Computed values

perovskite lanthanum rhodium oxide; G₀W₀@r2SCAN, before the exciton; theoretical band gap by G0W0, before the exciton 1.64 eV
RbRu2F6 (R-3m); r2SCAN; volume 16 Å³/atom
orthorhombic LaYO3 (Pnma), (110) surface; r2SCAN; surface energy 1.3 J/m2
As8 Cs9 I6 Ta1 (P4), (001) surface plane; r2SCAN+rVV10 (remark: may be polar); surface energy 0.2 J/m2
Au1 B1 S2 (I-42d); r2SCAN; density 7.05 g/cm³; energy above competing phases 225 meV/atom; cohesive energy 4.01 eV/atom
A15 V3Pt; r2SCAN; shear modulus 113 GPa; Young's modulus 288 GPa
Cr4 Ge3 (C2/m); r2SCAN; formation energy 0.3 eV/atom
As2 In1 Ru1 (Cmmm); r2SCAN+rVV10; formation energy -0.1 eV/atom
Na3Mn2P3 (Cmcm); r2SCAN; formation energy -0.5 eV/atom
Bi1 Cd1 Li1 (Pnma), (201) surface plane; r2SCAN+D4; surface energy 0.4 J/m2
Al1 Ru3 Sb4 (R-3m); r2SCAN+rVV10; formation energy -0.1 eV/atom
Fe1 Ga1 Ge2 (Cmcm); r2SCAN; density 6.09 g/cm³; energy above competing phases 64 meV/atom; cohesive energy 3.81 eV/atom; states at Fermi level 0.27 per eV per atom
Ti4CoIr (P4/mmm); r2SCAN; formation energy -0.5 eV/atom
MoH2F8 (P21); r2SCAN+rVV10; density 3.30 g/cm³; energy above competing phases 7 meV/atom; cohesive energy 3.94 eV/atom
LiFe(SO4)F (C2/m); r2SCAN+U; largest atomic moment 3.49 μB; magnetisation 0.00 T; lead of parallel spins over the best other order -1 meV per magnetic atom
post-aragonite calcium carbonate; r2SCAN; volume 11 Å³/atom; vs measured: CaCO3 (R-3c): volume = 12.23 Å³/atom (298 K, diffraction)
F1 Li1 Mn1 Mo1 O4 (Cc); r2SCAN; volume 14 Å³/atom
O10 Rh3 V2 (P42/mnm), double counting: following, bands: pbesol, kelvin: 600; PBEsol+DMFT at 600 K, paramagnetic; paramagnet's gap by DMFT 0.0 eV; paramagnet's largest lasting local moment along one axis by DMFT 0.26 μB; largest instantaneous local moment along one axis by DMFT 1.38 μB
Pt2O3 (diplatinum trioxide) (P2/m); r2SCAN; volume 12 Å³/atom
Ag3 Ca1 (Cmcm); r2SCAN; net magnetic moment 0.0 μB/atom
Ga3 O6 V1 (P-1); r2SCAN+U; net magnetic moment 0.0 μB/atom
C2 Co2 Lu1 Y1 (P-4m2), double counting: fixed, bands: pbesol, kelvin: 600; PBEsol+DMFT at 600 K with a fixed double counting, paramagnetic; paramagnet's gap by DMFT 0.0 eV; mass enhancement by DMFT 2.22; electronic heat capacity coefficient γ by DMFT, per formula unit 37.1 mJ/(mol K²); paramagnet's largest lasting local moment along one axis by DMFT 0.63 μB; largest instantaneous local moment along one axis by DMFT 1.54 μB
Ga2 S1 Se2 (Cc); r2SCAN+rVV10; density 4.62 g/cm³; energy above competing phases 2 meV/atom; cohesive energy 3.64 eV/atom
S3 Sc1 Tm1 (R3c); r2SCAN (remark: 4f levels left out); theoretical band gap 2.3 eV
Mg2 Te3 Zn1 (Cmc21), (100) surface plane; r2SCAN; surface energy 0.3 J/m2
KFeO2 (potassium monoferrite) (Pnnm); r2SCAN+U; volume 22 Å³/atom; vs measured: KFeO2 (Pbca): volume = 15.55 Å³/atom (diffraction)
Cd3 Ir1 O6 (R-3), transition: Curie; HSE06 fit to orders; mean-field Curie temperature by the fit to orders in HSE06 124 K; Curie-Weiss temperature by the fit to orders in HSE06 -124 K; magnon bandwidth by the fit to orders in HSE06 21 meV
Sb2B9N9HBr3 (C2); HSE06; theoretical least direct gap 1.59 eV
Cu5SeS4 (P-3m1); r2SCAN+rVV10; formation energy -0.3 eV/atom
Ge1 O4 Tc1 (P21/c); HSE06; theoretical band gap 2.8 eV
LiNO3 (lithium nitrate) (P6322); r2SCAN; volume 10 Å³/atom
Be1 Cr2 Ni1 O5 (Pbam); r2SCAN; volume 9 Å³/atom